Computed values

lead scandium vanadium oxide Pb2ScVO6 in P4/mmm / PBEsol / volume: 12.4 Å³/atom
K3IBr2 in P-3m1 / LDA / volume: 35.0 Å³/atom
indium monotelluride in Fm-3m / PBE+D3(BJ) / volume: 29.5 Å³/atom; vs measured: volume 29.22 Å³/atom (diffraction)
strontium lanthanum indium oxide SrLaInO4 in I4mm / PBE / volume: 15.7 Å³/atom
Ga5P2As2Sb in R3m, (0001) plane strained biaxially by -3% / PET-OMAD-S (machine-learned potential) / volume: 21.7 Å³/atom
nickel platinum silicide Ni3PtSi4 in Pm, +2.4% [001] uniaxial strain / r2SCAN / volume: 12.8 Å³/atom
Mn4Te3Se in Pm-3m / LDA (remark: not the ground state) / volume: 20.3 Å³/atom
Mn2FeCo in Pmm2 / MEAM (force field) / volume: 11.8 Å³/atom